crystal & symmetry & system & theory & remark & result & measured \\
\hline
tetragonal CeIrAl4Si2 & P4/mmm, no. 123 & - & PBE & - & volume 18.0 Å³ per atom & - \\
rhombohedral Sr2EuSbO6 & R-3, no. 148 & - & r2SCAN & the magnetic order is undecided & magnetic moment 0.60 μB per atom & - \\
triclinic PtSe2Br6 & P-1, no. 2 & - & r2SCAN+rVV10 & - & density 5.26 g/cm³; energy above competing phases 19 meV/atom; cohesive energy 2.53 eV/atom & - \\
tetragonal WNi4P2 & P4_2/mnm, no. 136 & - & r2SCAN & - & volume 11.3 Å³ per atom & - \\
rhombohedral Sr2AlSbO6 & R-3m, no. 166 & - & r2SCAN & - & density 5.88 g/cm³; energy above competing phases 47 meV/atom; cohesive energy 5.42 eV/atom & - \\
Ca3(CN2)Te2 & C2/m & - & DD-RSH-CAM with spin-orbit coupling & - & computed band gap 2.71 eV & - \\
orthorhombic dipotassium dodecahydrododecaborate (K2B12H12) & Ama2, no. 40 & NSP calculation & r2SCAN & - & formation energy -0.40 eV per atom & - \\
tetragonal TlBaAlF6 & P4/nmm, no. 129 & - & r2SCAN & - & volume 15.8 Å³ per atom & - \\
monoclinic FeCrVO7 & C2/m, no. 12 & - & r2SCAN+U & - & formation energy -1.86 eV per atom & - \\
tetragonal Ba3U2Zr2O13 & I4/mmm, no. 139 & NSP calculation & r2SCAN & - & density 7.20 g/cm³; cohesive energy 6.68 eV/atom & - \\
monoclinic diterbium trioxide (Tb2O3) & C2/m, no. 12 & gap: HSE06, wavelength: 589, thickness: 500 & PBE with independent particles and HSE06's gap, where absorption reaches 1 per μm & by direct transitions alone, 0.25 eV above the indirect gap & photon energy at which absorption reaches 1 per μm 5.82 eV & - \\
triclinic KCr2F6 & P-1, no. 2 & gap: HSE06, wavelength: 589, thickness: 500 & r2SCAN+U with independent particles and HSE06's gap, where absorption reaches 1 per μm & - & photon energy at which absorption reaches 1 per μm 2.78 eV & - \\
triclinic KOH·4H2O & P1, no. 1 & - & r2SCAN+rVV10 & - & magnetic moment 0.00 μB per atom & - \\
Li2PdF6 & P42/mnm & - & r2SCAN+rVV10 & - & density 4.14 g/cm³; energy above competing phases -128 meV/atom; cohesive energy 3.77 eV/atom & density = 4.02 g/cm³ (Na2SnF6 type, X-ray) \\
cubic ordered Cs0.5Rb0.5SnI3 & Fm-3m, no. 225 & - & HSEsol & - & formation energy -0.97 eV per atom & - \\
hexagonal CsCoBr3 & P6_3/mmc, no. 194 & - & PBE & - & largest atomic moment 2.47 μB; magnetisation 0.21 T; lead of parallel spins over the best other order 25 meV per magnetic atom & - \\
SrAl2ThO6 & I4/mmm & - & PBEsol & - & density 7.29 g/cm³ & - \\
monoclinic Li2Mn3Cl2F8 & Cm, no. 8 & - & r2SCAN & - & density 3.08 g/cm³; energy above competing phases 67 meV/atom; cohesive energy 4.14 eV/atom & - \\
FeCr3O6 & R3 & - & r2SCAN & - & computed least direct gap 1.15 eV & - \\
t-lanthanum orthovanadate & - & - & PBE & - & volume 15.5 Å³ per atom & LaVO4 (P21/c): volume = 13.90 Å³/atom (293 K, diffraction) \\
orthorhombic ordered HfBr1.5Cl1.5 & Amm2, no. 38 & - & r2SCAN+rVV10 & - & magnetic moment 0.00 μB per atom & - \\
rhombohedral LaAgSI2 & R-3m, no. 166 & - & r2SCAN+rVV10 & - & magnetic moment 0.00 μB per atom & - \\
rhombohedral Sr2CuRuO6 & R-3, no. 148 & - & r2SCAN & - & volume 11.9 Å³ per atom & - \\
Co4Fe5Ge3O16 & C2 & - & r2SCAN & - & density 5.67 g/cm³; energy above competing phases 22 meV/atom & - \\
tetragonal ThTiO4 & I4_1/amd, no. 141 & gap: HSE06, wavelength: 589, thickness: 500 & r2SCAN with independent particles and HSE06's gap, at 589 nm & - & refractive index at 589 nm, if that lies below the direct gap 2.02; birefringence at 589 nm, if that lies below the direct gap 0.159 & - \\
Li2BeH4 & P-42c & - & r2SCAN & - & volume 14.9 Å³ per atom & Li2BeH4 (P21/c): volume = 8.76 Å³/atom (293 K, diffraction) \\
trigonal Li3BiSeI4 & P-3m1, no. 164 & - & r2SCAN+D4 & - & density 4.58 g/cm³ & - \\
rhombohedral AlCrO3 & R-3, no. 148 & double counting: following, kelvin: 600 & PBEsol+DMFT at 600 K, paramagnetic & - & gap of the paramagnet by DMFT 2.7 eV; paramagnet's largest lasting local moment along one axis by DMFT 2.9 μB; largest instantaneous local moment along one axis by DMFT 3.07 μB & - \\
triclinic C2N2Cl4 & P-1, no. 2 & - & r2SCAN+D4 & - & formation energy 0.03 eV per atom & - \\
triclinic Mg2FeWO6 & P1, no. 1 & - & r2SCAN+U & - & formation energy -2.37 eV per atom & - \\
orthorhombic UNpOsB6 & Pbam, no. 55 & - & r2SCAN & - & volume 10.7 Å³ per atom & - \\
orthorhombic NiTaTe2 & Pmna, no. 53 & - & PBE & - & volume 24.6 Å³ per atom & - \\